[PBEsol+SOC] hafnium oxide (P-3m1): computed smallest direct gap = 4.785 eV; vs measured: HfO2 (monoclinic, P21/c): smallest direct gap 5.61 eV (powder, 300 K, diffuse reflectance)
[PET-MAD-S 1.6 (machine-learned potential)] ScAl4BN6 (Cm), under 3 GPa pressure: volume = 10.2 Å³ per atom
[PET-MAD-S 1.6 (machine-learned potential)] CuAu-I-type Ga2SbAs: lowest optical phonon at the zone centre (negative if imaginary) = 72.35 cm⁻¹
[PBE] TiTaNbC3 (P-3m1), 33% unlike-species pairs, P-3m1 ordering (remark: doubtful: it includes the strain energy of another functional's geometry): formation energy = -0.77 eV per atom
[PBE+D3(BJ)] Mo2SeTe3 (P3m1), (0001) plane strained biaxially by -0.75%: lattice constant a = 3.414 Å, lattice constant c = 13.49 Å, density = 7.972 g/cm³, mean distance to the nearest neighbour = 2.653 Å, shortest distance from Te to its first shell of neighbours = 2.702 Å, longest distance from Te to its first shell of neighbours = 2.714 Å
[PBE+D3(BJ)] lanthanum oxyiodide (P4/nmm): density = 6.080 g/cm³, mean distance to the nearest neighbour = 2.747 Å, lattice constant a = 4.139 Å, lattice constant c = 8.985 Å, mean distance from the La site to its 4 nearest neighbours = 2.388 Å; vs measured: a = 4.144, c = 9.126 Å
[PBE] molybdenum monocarbide (P6_3/mmc): density of states within about 0.2 eV of the Fermi level = 0.380 states/eV per atom, mean Fermi velocity = 3.594 10⁵ m/s
[PBE] ZnB2CSi (Pmn21), at 6 GPa: computed band gap = 0.00 eV
[revPBE] Fe3Co2Ni (Cmmm): magnetic moment = 2.08 μB per atom
[rVV10] WMoS2Te2 (P-6m2), (0001) plane strained biaxially by -0.8% (remark: without LO-TO splitting): highest zone-center phonon = 412 cm⁻¹
[MACE-MPA-0 (machine-learned potential)] Fe3Co2 (Fmmm), (100) plane strained biaxially by -2%: volume = 11.5 Å³ per atom
[r2SCAN] W2Mo2SeSTe6 (Pm) (remark: doubtful: it includes the strain energy of another functional's geometry): formation energy = -0.35 eV per atom
[PBE] EuAgBi (P6_3/mmc) (remark: doubtful): density of states within about 0.2 eV of the Fermi level = 0.127 states/eV per atom, spin polarisation near the Fermi level = 51.29 %
[PBEsol] KLaZr2O6 (P4/mmm), at 10 GPa: electron effective mass = 0.54 electron masses
[PBE] LaYNb2O8 (C2), applied [001]–[010] shear of +1.12% (remark: doubtful): hole mass (harmonic mean over directions) = 1.797 m_e
[SevenNet-l3i5+D3(BJ) (machine-learned potential)] Ba3HfTi2O9 (Amm2): volume = 13.7 Å³ per atom
[HSE06] cesium copper trichloride (C222_1), (001) plane strained biaxially by -0.5%: computed smallest direct gap = 0.793 eV; vs measured: CsCuCl3 (hexagonal, P6122): optical gap 2.2 eV (film, 298 K, direct, UV-Vis Tauc plot)
[PBEsol] FeO (Fm-3m) (remark: without LO-TO splitting): highest zone-center phonon = 273 cm⁻¹; vs measured: highest zone-centre phonon 320 cm⁻¹ (rock salt, inelastic neutron scattering)
[WC] sudburyite (palladium antimonide) (P6_3/mmc), under 2 GPa pressure: density of states within about 0.2 eV of the Fermi level = 0.453 states/eV per atom, mean Fermi velocity = 7.617 10⁵ m/s
[PBE] wurtzite zinc sulfide, applied [11-20]–[1-100] shear of +2.4%: energy relative to the unstrained cell = 1.104 meV/atom, shear stress = 0.762 GPa
[PBE+D3(BJ)] VHfTaSe6 (P3m1): magnetic moment = 0.12 μB per atom
[PBEsol] brizziite (sodium antimonate) (remark: without LO-TO splitting): highest zone-center phonon = 642 cm⁻¹
[SevenNet-0 (machine-learned potential)] PbZn2Ge2 (I4/mmm): volume = 21.0 Å³ per atom
[PBE] Zn2SnGeO6 (R3), +2% equibiaxial strain in (0001), other strain components zero: computed smallest direct gap = 1.504 eV
[MACE-MPA-0 (machine-learned potential)] In2AlP2As (Imm2), uniaxially strained by -3% along [010]: energy relative to the unstrained cell = 6.241 meV/atom, uniaxial stress, positive in tension = -2.663 GPa
[PBEsol] InAlO3 (R3c), +0.5% biaxial strain in the (11-20) plane: volume = 10.3 Å³ per atom
[r2SCAN] HfGeO4 (Cmmm): electron effective mass = 0.34 electron masses
[PBEsol] CrMoN2 (P-3m1), +1.5% uniaxial strain along [1-100]: density of states within about 0.2 eV of the Fermi level = 0.664 states/eV per atom, mean Fermi velocity = 4.416 10⁵ m/s, energy relative to the unstrained cell = 3.188 meV/atom, uniaxial stress, positive in tension = 7.624 GPa
[HSE06@PBE] WMo3S4Se4 (Pm), (001) plane strained biaxially by -2%: computed smallest direct gap = 1.487 eV
[HSE06@PBE] HfSnS4 (P-3m1), +1.6% biaxial strain in the (0001) plane: computed smallest direct gap = 2.578 eV
[LDA] FeNbSe4 (P-6m2): magnetic moment = 0.25 μB per atom
[revPBE] La2BiFeO6 (P-6m2) (remark: doubtful: it includes the strain energy of another functional's geometry): formation energy = -2.18 eV per atom